When Hf$_2$FeIn intermetallic in P4/mmm, #123 is calculated with SG4, the volume is 18.1 Å³/atom.
We ran r2SCAN meta-GGA on Ag in Fm-3m (-1.5% biaxial strain in the (110) plane) and found that its volume is 17.0 Å³/atom. Experimentally, unstrained Ag (Fm-3m) has a volume of 16.87 Å³/atom (diffraction).
We ran MACE-MPA-0 (machine-learned potential) on LiMgPdSn-type TiFeCoAl and found that its volume is 12.3 Å³/atom.
When the lutetium iron gallium carbide Lu$_2$FeGaC in P4/mmm, #123 is calculated with HSE06 hybrid DFT, the volume is 16.7 Å³/atom.
When BaEuIrZn6 in P3m1 is calculated with PET-OMat-S (machine-learned potential) (remark: doubtful: it relaxed to a cell whose proportions differ from the given one's by over 8%), the volume is 21.1 Å³/atom.
We ran MACE-MPA-0 (machine-learned potential) on Cu$_5$CoPd$_3$Pt intermetallic in Pmm2, #25 and found that its volume is 13.4 Å³/atom.
We ran PET-OMAD-S (machine-learned potential) on PtRhNiAl3 in Pmmm and found that its volume is 13.1 Å³/atom.
When the potassium sodium plutonium chloride KNaPuCl$_6$ in Cm, #8 is calculated with MACE-MPA-0 (machine-learned potential), the volume is 33.8 Å³/atom.
When LuCuSn2 in P4/nmm is calculated with r2SCAN meta-GGA, the volume is 21.4 Å³/atom.
We ran DFT (PBEsol) on C4 Si3 Ti1 in Amm2, #38 and found that its volume is 11.0 Å³/atom.
When CS2 in P42/mnm is calculated with PET-MAD-S 1.6+D3(BJ) (machine-learned potential) (remark: doubtful: it relaxed to a cell whose proportions differ from the given one's by over 8%), the volume is 26.5 Å³/atom.
We ran MACE-MPA-0 (machine-learned potential) on Ir$_4$Mn intermetallic in R$\bar{3}$m, #166 (remark: not the ground state) and found that its volume is 14.0 Å³/atom.
When MnPtFeSn intermetallic in F$\bar{4}$3m, #216 (under 4 GPa pressure) is calculated with PET-OMat-S (machine-learned potential), the volume is 14.9 Å³/atom.
When the zirconium nickel silicide ZrNiSi in P6$_3$mc, #186 is calculated with r2SCAN meta-GGA, the volume is 15.2 Å³/atom.
We ran PET-MAD-S 1.6 (machine-learned potential) on the zirconium nickel oxide Zr$_3$NiO in Cmcm, #63 (-0.5% uniaxial deformation along [100]) and found that its volume is 16.1 Å³/atom.
When Mo2 Se1 Te7 W2 in P3m1, #156 is calculated with r2SCAN+rVV10, the volume is 25.1 Å³/atom.
We ran DFT (PBEsol) on Al3S4 in Fd-3m and found that its volume is 17.9 Å³/atom.
When the cadmium zinc oxide CdZn$_2$O$_3$ in I$\bar{4}$m2, #119 is calculated with MACE-MPA-0 (machine-learned potential), the volume is 13.8 Å³/atom.
When the cesium sodium arsenide Cs$_3$Na$_3$As$_2$ in P3m1, #156 is calculated with HSE06 hybrid DFT, the volume is 39.8 Å³/atom.
When Ru5NiSi6 in C2/m (-2% uniaxial strain along [010]) is calculated with DFT (PBEsol), the volume is 12.1 Å³/atom.
When Ge1 Mo3 Si5 in I4mm, #107 (+2% equibiaxial strain in (110)) is calculated with r2SCAN meta-GGA, the volume is 14.1 Å³/atom.
We ran r2SCAN+SOC on W2Ta3Ni in P4/mmm and found that its volume is 16.0 Å³/atom.
When Ag3 As1 K3 Sb1 in R3m, #160 is calculated with PET-OMat-S (machine-learned potential), the volume is 30.7 Å³/atom.
We ran DFT (PBEsol) on the titanium platinum germanide TiPtGe in P4/nmm, #129 (+2.25% equibiaxial strain in (001)) and found that its volume is 18.6 Å³/atom.
We ran HSEsol on tetragonal W$_5$Si$_3$ and found that its volume is 14.0 Å³/atom.
When BeZnSi2P4 in Ama2 is calculated with r2SCAN meta-GGA, the volume is 17.9 Å³/atom.
We ran r2SCAN meta-GGA on Pt$_6$Cu$_8$SnPb intermetallic in P$\bar{1}$, #2 and found that its volume is 14.3 Å³/atom.
When the bismuth oxide Bi$_2$O$_3$ in P$\bar{4}$2$_1$c, #114 (+1% equibiaxial strain in (001)) is calculated with PET-OMAD-S (machine-learned potential), the volume is 17.0 Å³/atom. As measured, unstrained Bi2O3 (P-421c) has a volume of 16.91 Å³/atom (diffraction).
When Ti$_5$Co$_4$Al intermetallic in P4/mmm, #123 is calculated with r2SCAN meta-GGA, the volume is 13.9 Å³/atom.
We ran GFN1-xTB (tight binding) on Al1 As1 Ga3 P2 Sb1 in P1, #1 (under 2 GPa pressure) and found that its volume is 23.0 Å³/atom.
When In$_3$PtAu$_2$ intermetallic in P4/mmm, #123 is calculated with PET-OMAD-S (machine-learned potential), the volume is 19.0 Å³/atom.
We ran HSE06+D3(BJ) on C8H8OS2 in P-1 (remark: doubtful: the cell isn't fully relaxed) and found that its volume is 10.3 Å³/atom. Experiment gives it a volume of 10.56 Å³/atom (123 K, diffraction).